First-principles data

When Te on the Al site (Te_Al) in cubic AlP (6.25% Te doping) is calculated with HSE06 hybrid DFT (remark: doubtful), the calculated largest spacing between adjacent energy levels near the Fermi level is 0.750 eV, the cell spin magnetic moment is 0.250 μ_B and the max. atomic spin moment m_s is 0.070 μ_B. Measurements on undoped AlP (sphalerite, F-43m) find a band gap of 2.5 eV (298 K).
We ran optB86b-vdW on BrSbTe (space group C2/m, monoclinic) and found that its calculated largest spacing between adjacent energy levels near the Fermi level is 0.770 eV and its calculated E_LUMO − E_HOMO is 0.770 eV.
We ran HSE06 hybrid DFT on K on the Sr site (K_Sr) in O₆SrV₂ (space group C2/m, monoclinic) (sublattice concentration 1/6) and found that its calculated largest spacing between adjacent energy levels near the Fermi level is 3.213 eV, its calculated E_LUMO − E_HOMO is 0.061 eV, its cell spin magnetic moment is 1 μ_B and its max. atomic spin moment m_s is 0.242 μ_B.
We ran HSE06 hybrid DFT on ordered PbSnSe₀.₅Te₁.₅ (space group P1, triclinic) and found that its calculated largest spacing between adjacent energy levels near the Fermi level is 0.534 eV and its calculated E_LUMO − E_HOMO is 0.534 eV.
We ran HISS+SOC on Al on the In site (Al_In) in chalcopyrite CuInTe₂ (sublattice concentration 1/8) and found that its calculated largest spacing between adjacent energy levels near the Fermi level is 1.337 eV and its calculated E_LUMO − E_HOMO is 1.337 eV. As measured, undoped CuInTe2 (I-42d) has a band gap of 1.06 eV.
We ran r2SCAN+rVV10 on a neutral Br monovacancy (V_Br) (1-fold site) in Br₃NbO (space group P-42₁m, tetragonal) (calculated in a cell of 40 atoms) and found that its calculated largest spacing between adjacent energy levels near the Fermi level is 1.470 eV and its calculated E_LUMO − E_HOMO is 0.621 eV.
When Ir substituting for Sn (6-fold site) in Sn3O4 (space group P21/c) (1 in 12) is calculated with HSE06 hybrid DFT (remark: doubtful), the calculated largest spacing between adjacent energy levels near the Fermi level is 1.459 eV. Experiment gives Sn3O4 (P21/c) a band gap of 2.46 eV (powder, nanostructure, UV-vis diffuse reflectance).
When F on the O site (F_O) in LiNO₃ (space group C2/c, monoclinic) (sublattice concentration 1/18) is calculated with r2SCAN meta-GGA, the calculated largest spacing between adjacent energy levels near the Fermi level is 1.803 eV and the calculated E_LUMO − E_HOMO is 1.803 eV.
We ran DD-RSH-CAM on cubic BaO₃Zr (space group Pm-3m, cubic) and found that its calculated largest spacing between adjacent energy levels near the Fermi level is 5.950 eV and its calculated E_LUMO − E_HOMO is 5.950 eV. In experiments on it, the band gap is 5.0 eV (perovskite, powder, optical spectroscopy).
We ran r2SCAN meta-GGA on Al on the Cd site (Al_Cd) (next to 1 Se and 3 Te) in ordered Cd₀.₇₅Zn₀.₂₅Se₀.₂₅Te₀.₇₅ (space group Pmm2, orthorhombic) (sublattice concentration 1/12) and found that its calculated largest spacing between adjacent energy levels near the Fermi level is 1.099 eV and its calculated E_LUMO − E_HOMO is 0.000 eV.
When Ge substituting for Sn in Al2SnTe (space group I-42d) (1 in 8) is calculated with HSE06 hybrid DFT, the calculated largest spacing between adjacent energy levels near the Fermi level is 1.584 eV and the calculated E_LUMO − E_HOMO is 1.584 eV.
We ran HSE06 hybrid DFT on a neutral Ca monovacancy (V_Ca) in CaF₆Zr (space group Cmme, orthorhombic) (calculated in a cell of 32 atoms) and found that its calculated largest spacing between adjacent energy levels near the Fermi level is 5.405 eV, its calculated E_LUMO − E_HOMO is 2.853 eV, its cell spin magnetic moment is 2 μ_B and its max. atomic spin moment m_s is 0.486 μ_B.
We ran HISS on Ba₄BrFN₂ (space group R-3m, rhombohedral) and found that its calculated largest spacing between adjacent energy levels near the Fermi level is 2.229 eV and its calculated E_LUMO − E_HOMO is 2.229 eV.
When a neutral O monovacancy (V_O) (site 3 of 6) in GaO₆ScZn₃ (space group R3m, rhombohedral) (calculated in a cell of 33 atoms) is calculated with DFT-LDA, the calculated largest spacing between adjacent energy levels near the Fermi level is 0.788 eV and the calculated E_LUMO − E_HOMO is 0.788 eV.
When Ga substituting for Ni (4-fold site) in Ni2Mo3O8 (space group P63mc) (1 in 4) is calculated with mBEEF (remark: doubtful: the moment doesn't fit the electron count, so bands are partly filled on this k-mesh), the calculated largest spacing between adjacent energy levels near the Fermi level is 1.431 eV and the calculated E_LUMO − E_HOMO is 0.000 eV. Experimentally, undoped Ni2Mo3O8 (polar hexagonal A2Mo3O8 (kamiokite type), P63mc) has a band gap of 1.7 eV (single crystal, optical transmittance).
When Ir substituting for Si (4-fold site) in BaSi4O9 (space group P-6c2) (1 in 8) is calculated with r2SCAN meta-GGA, the calculated largest spacing between adjacent energy levels near the Fermi level is 1.158 eV and the calculated E_LUMO − E_HOMO is 1.158 eV.
We ran DD-RSH-CAM on Al on the Zn site (Al_Zn) in ordered Mg₀.₅Zn₀.₅S (space group Pmn2₁, orthorhombic) (sublattice concentration 1/16) and found that its calculated largest spacing between adjacent energy levels near the Fermi level is 3.916 eV and its max. atomic spin moment m_s is 0.026 μ_B.
When Sc13Ag13S2O24 (space group P-1) (close pair) is calculated with HSE06 hybrid DFT, the calculated largest spacing between adjacent energy levels near the Fermi level is 3.375 eV, the calculated E_LUMO − E_HOMO is 3.375 eV and the pair association energy (negative favors association) is -0.248 eV.
We ran HSE06 hybrid DFT on alpha-cristobalite O₂Si (space group P4₁2₁2, tetragonal) and found that its calculated largest spacing between adjacent energy levels near the Fermi level is 7.534 eV and its calculated E_LUMO − E_HOMO is 7.534 eV. Experiment gives O2Si (phase not stated) a band gap of 9.0 eV (indirect).
We ran HISS on a neutral Se-on-S antisite (Se_S) (site 2 of 5) in ordered ZnS₀.₆₂₅Se₀.₁₂₅Te₀.₂₅ (space group P3m1, trigonal) (calculated in a cell of 48 atoms) and found that its calculated largest spacing between adjacent energy levels near the Fermi level is 1.645 eV and its calculated E_LUMO − E_HOMO is 1.645 eV.
We ran HSE06 hybrid DFT on ordered In₀.₃₇₅Ga₀.₂₅Al₀.₃₇₅As (space group Cm, monoclinic) and found that its calculated largest spacing between adjacent energy levels near the Fermi level is 1.204 eV and its calculated E_LUMO − E_HOMO is 1.204 eV.
When Hf substituting for Zr in MgZrF6 (space group Fm-3m) (1 in 4) is calculated with M05-2X, the calculated largest spacing between adjacent energy levels near the Fermi level is 13.27 eV and the calculated E_LUMO − E_HOMO is 13.27 eV.
When a neutral Zn-on-Si antisite (Zn_Si) in ordered ZnSn₀.₅Si₀.₅N₂ (space group I-4, tetragonal) (calculated in a cell of 40 atoms) is calculated with DFT (PBEsol), the calculated largest spacing between adjacent energy levels near the Fermi level is 1.064 eV and the calculated E_LUMO − E_HOMO is 0.000 eV.
We ran DSH on a neutral Ag vacancy in BeAgVO4 (space group I-4) (35-atom cell) (remark: doubtful: the k-mesh, or the interpolation on it, may be too coarse) and found that its calculated largest spacing between adjacent energy levels near the Fermi level is 4.210 eV and its calculated E_LUMO − E_HOMO is 0.519 eV.